Simulation summary

formula, symmetry, system, functional, volume per atom [Å³ per atom], experimental value
CuZn2AlTe4, Aem2, -, SevenNet-0 (machine-learned potential), 29, -
Ca₂CuO₃, Immm, at 5 GPa, hybrid DFT (HSE06), 12, Ca2CuO3 (Immm) at ambient pressure: volume = 12.56 Å³/atom (diffraction)